DFT results

- Bi2Se5 (#43): PET-OMat-S+D3(BJ) (machine-learned potential) heat of formation -0.1 eV atom⁻¹
- Y2Lu2O (#123): DFT-r2SCAN c-axis resistivity–mean free path product 13.13 10⁻¹⁶ Ω m²
- BaCuInSn2 (#44): DFT-r2SCAN room-temperature resistivity 27 μΩ·cm
- Mg2RhAl3 (#166): PBEsol+SOC electronic density of states near the Fermi level (within about 0.2 eV) 0.330 states/eV per atom
- HfSnSe2Te2 (#164), uniaxially strained by -2.4% along [0001]: OFR2 theoretical band gap 0.0 eV
- InAlGa2TeSe3 (#8), (100) biaxial strain, ε = +0.8%: r2SCAN+D3(BJ) (remark: without LO-TO splitting) maximum zone-center phonon frequency (no LO-TO splitting) 375 cm^-1
- BaSnF6 (Fm-3m), +1.6% biaxial strain in the (001) plane: DFT-r2SCAN ε_s 5
- RbCrSe2 (#119): SevenNet-0 (machine-learned potential) (remark: doubtful: it relaxed to a cell whose proportions differ from the given one's by over 8%) bulk modulus B_0 21 GPa
- Ga3B2P3Sb2 (#160), (0001) biaxial strain, ε = +1%: DFT-HSE06 theoretical band gap 0.0 eV
- HfV2Rh9 (#164): DFT-HSE06 average volume per atom 14 A^3/atom
- GaAlBAs3 (#156), at 7.5 GPa: DFT-PBEsol theoretical direct band gap 0.459 eV
- Mo2Ag2Cu (#107), at 8 GPa: r2SCAN+SOC average volume per atom 15 A^3/atom
- CdHg3Te3Se (#8): PET-OMat-S (machine-learned potential) Voigt–Reuss–Hill shear modulus 14.09 GPa, Young's modulus E in the Hill approximation 37.39 GPa, max. Γ phonon freq. (computed cell) 157.2 cm^-1, formation energy referenced to the I-42m phases of CdHg3Se4 and CdHg3Te4 3.337 meV/atom, ν_VRH 0.327, longitudinal sound speed in the polycrystalline material 2.809 km s⁻¹
- CaBi2ZrO6 (R3), at 3 GPa: DFT-PBEsol lowest ω_opt(Γ) (< 0 if imaginary) 85.18 cm^-1, average electronic part of the relative permittivity 5.843, directionally averaged long-wavelength refractive index 2.417, birefringence n_∥ − n_⊥ relative to the optic axis -0.087
- InSe (C2/m): vdW-DF2 (remark: without LO-TO splitting) maximum zone-center phonon frequency (no LO-TO splitting) 190 cm^-1; vs measured: InSe (gamma (layered), R3m): highest zone-centre phonon = 227 cm⁻¹ (Raman)
- CdZn3Se2Te2 (#8), (001) biaxial strain, ε = +1.2%: DFT-r2SCAN lowest ω_opt(Γ) (< 0 if imaginary) 40.04 cm^-1
- FrRbAg2Se2 (#12): vdW-DF-cx (remark: doubtful: the gap is so narrow that the bands may be crossed or inverted) theoretical band gap 0.1 eV
- ZnY2ScN (#123): DFT-PBEsol heat of formation -0.9 eV atom⁻¹
- NiFe5 (#10): DFT-r2SCAN (remark: without LO-TO splitting) maximum zone-center phonon frequency (no LO-TO splitting) 312 cm^-1
- KGaSSe (#12): GW (G₀W₀@r2SCAN) theoretical band gap 2.7 eV
- AlBNP (#156): DFT-r2SCAN lattice parameter a 3.157 Å, lattice constant c 5.305 Å, density ρ 3.001 g/cc, mean nearest-neighbor separation 1.772 Å, minimum first-shell distance around N 1.607 Å, d_max from N to its first coordination shell 1.607 Å
- L12 Pt3Sn, (111) biaxial strain, ε = +0.5%: SCAN average volume per atom 16 A^3/atom; vs measured: unstrained Pt3Sn (Pm-3m): volume = 16.00 Å³/atom (diffraction)
- SrSn2 (#164): PET-MAD-S 1.6 (machine-learned potential) Voigt–Reuss–Hill shear modulus 20.15 GPa, Young's modulus E in the Hill approximation 51.45 GPa, elastic modulus C11 78.01 GPa, elastic modulus C12 23.81 GPa, elastic modulus C13 28.23 GPa, elastic modulus C33 42.45 GPa
- AgZn2AlTe4 (#121): DFT-r2SCAN average volume per atom 30 A^3/atom